At the HSE06 level, SrZnSi in P63/mmc shows a min. optical phonon freq. at Γ (imag. as negative) of 90.04 cm⁻¹.
At the PBEsol level, triclinic Nb₂VFe₃Ir₃Ni₃ in P1̄ (remark: doubtful) shows a net spin moment of 0.4 μ_B/atom.
According to PET-MAD-S 1.6 (machine-learned potential), monoclinic Lu₃GaC₂F₄ in Cm has a min. optical phonon freq. at Γ (imag. as negative) of -68.37 cm⁻¹.
At the r²SCAN+SOC level, hexagonal CaPt₃B in P6̄m2 shows a DOS within ~0.2 eV of E_F of 0.157 states/eV per atom.
At the BLYP level, calcite CaCO₃ in R3̄c shows a volume of 13 Å³ per atom. In experiments on it, the volume is 12.27 Å³/atom (diffraction).
According to PET-OMat-S+D3(BJ) (machine-learned potential), monoclinic InSiTe₂S in C2 (under 1 GPa pressure) has a volume of 27 Å³ per atom.
At the HSE06 level, tetragonal CaTaO₃ in P4/mbm shows a Debye temperature derived from elastic moduli of 477.1 K.
At the SG4 level, trigonal Mg₅ZnTe₆ in P3̄1m (+2% uniaxial strain parallel to [0001]) shows a volume of 25 Å³ per atom.
At the HSE06 level, CsHgZn3As3 in Pmm2 shows a computed bandgap of 0.2 eV.
According to PBEsol, monoclinic In₂Ga₂NSb₃ in Cm (under 3 GPa pressure) has a DOS within ~0.2 eV of E_F of 0.115 states/eV per atom.
At the PBEsol level, rhombohedral NaSr₂TlCl₆ in R3 shows a G_VRH of 6.98 GPa, a Young's modulus E in the Hill approximation of 19.04 GPa, an elastic modulus C11 of 33.86 GPa, an elastic modulus C12 of 21.35 GPa and an elastic modulus C13 of 18.84 GPa.
According to LDA+SOC, trigonal GaB₃N₃As in P3m1 has a DOS within ~0.2 eV of E_F of 0.077 states/eV per atom.
According to PBEsol, BaAuGe in P-6m2 has a min. optical phonon freq. at Γ (imag. as negative) of 69.43 cm⁻¹.
At the PBEsol level, trigonal SrHgAsH in P3m1 shows a Debye temperature derived from elastic moduli of 240.0 K.
According to HSE06, orthorhombic Sn₂Si₃ in Imm2 (under 6 GPa pressure) has a computed bandgap of 0.0 eV.
According to HSE06, Cs2Rb2NaAg3S4 in Fmm2 (on the lattice of Cs2Rb2K3NaS4) has a computed bandgap of 1.7 eV.